## C10H6S2 (P-1)
SCC-DFTB+LJ (tight binding) results
calculated direct band gap: 2.750 eV

## NaAu3HfTe4 (P-43m)
HSE results
calculated direct band gap: 1.658 eV
directionally averaged hole effective mass (harmonic mean): 0.343 mₑ

## Sr₄ZnCdSn₄O₂S₁₂ (P-4)
GGA-PBEsol results
calculated direct band gap: 1.884 eV

## Ca₃Al₃Sn₂VO₁₄ (P321)
DD-r²SCANH results
calculated direct band gap: 4.125 eV
optical transition energy (median): 10.67 eV

## CaLa2SnO6 (R-3)
DSH results
calculated direct band gap: 7.187 eV

## beta-CsPbI₃
TASK results
calculated direct band gap: 2.547 eV

## C₆Al₂Cl₁₀N₂S₄ (P-1), under 1.5 GPa
HSE06+D3(BJ) results
calculated direct band gap: 1.499 eV
directionally averaged hole effective mass (harmonic mean): 3.547 mₑ

## Mo₂VReTe₈ (Imm2), (010) biaxial strain, ε = +2%
evGW@r²SCAN results
calculated direct band gap: 1.082 eV

## RbTaCl6 (Cmme), at 2.5 GPa
HSE06@PBE results
calculated direct band gap: 2.749 eV

## Zr2SnSSe5 (P3m1)
TASK results
calculated direct band gap: 1.696 eV

## MgBeHg₂Te₄ (P3m1)
HSE results
calculated direct band gap: 0.988 eV
directionally averaged hole effective mass (harmonic mean): 0.225 mₑ

## Rb₂CuAuCl₂Br₄ (I4/mmm), under 1 GPa
PBE0 results
calculated direct band gap: 1.627 eV

## ZrSnTe₄ (Cmc2₁)
B1WC results
calculated direct band gap: 0.956 eV

## Na₂Ta₂Se₃S (P3m1), (0001) biaxial strain, ε = -1%
HSE results
calculated direct band gap: 1.687 eV
strain energy: 2.446 meV per atom
avg. in-plane stress (+ = tension): -1.925 GPa

## La₂Sb₄O₈BrCl (I4/mmm)
M06-SX results
calculated direct band gap: 2.868 eV

## AsF₃ (Fm-3m)
optB88-vdW results
calculated direct band gap: 2.735 eV

## NbOBrI₂ (C2/m), under 4 GPa
HSE06+D3 results
calculated direct band gap: 1.562 eV

## CaMgPH (R-3m), (0001) biaxial strain, ε = +1%
DD-PBE0 results
calculated direct band gap: 3.196 eV

## Ga4Al3NAs6 (R3m)
HSE results
calculated direct band gap: 0.502 eV

## ZrGeO4 (I41/a), +2.25% shear strain between [100] and [001]
r²SCANh results
calculated direct band gap: 5.686 eV

## CsLaCdTe3 (Cmcm), -0.75% uniaxial strain along [100]
HSE results
calculated direct band gap: 2.459 eV
strain energy: 0.327 meV per atom
uniaxial stress (tension positive): -0.296 GPa

## LiAg2PCl6 (R3)
r²SCAN+D3(BJ) results
calculated direct band gap: 3.361 eV

## YLu2TaO7 (Cmcm), +0.75% biaxial strain in the (001) plane
TPSS results
calculated direct band gap: 3.527 eV

## CBr₂OS (P2₁/c)
DFT-LDA results
calculated direct band gap: 2.132 eV

## Al₇P₃As₃Sb (Imm2)
r²SCAN results
calculated direct band gap: 1.269 eV

## BaZrN₂ (P4/nmm), uniaxially strained by +1.5% along [001]
DSH results
calculated direct band gap: 2.408 eV
measured: unstrained BaZrN2 (P4/nmm): smallest direct gap 1.99 eV (298 K, diffuse reflectance)

## C₉H₈BrNO (P-1), under 6 GPa
rVV10 results
calculated direct band gap: 2.534 eV

## Pb₆Se₅Te (C2/m), under 2 GPa
HSE results
calculated direct band gap: 0.701 eV

## Ga₃Al₂As₅ (I-4m2)
HSE results
remark: doubtful: the k-mesh, or the interpolation on it, may be too coarse
calculated direct band gap: 1.842 eV
measured: Al0.40Ga0.60As (alloy, F-43m): band gap 1.92 eV (film, 296 K, band-edge photoluminescence peak energy, composition by AES)

## Ge₂Sb₄SeTe₇ (Pm), under +2.25% shear between [010] and [001]
GW (G0W0@HSE06) results
remark: doubtful
calculated direct band gap: 0.491 eV

## C₃H₅N₃O₄ (Cc), under 3 GPa
DD-r²SCANH results
calculated direct band gap: 6.805 eV

## NaAg₂VS₃Se (Cm)
r²SCAN0 results
calculated direct band gap: 2.549 eV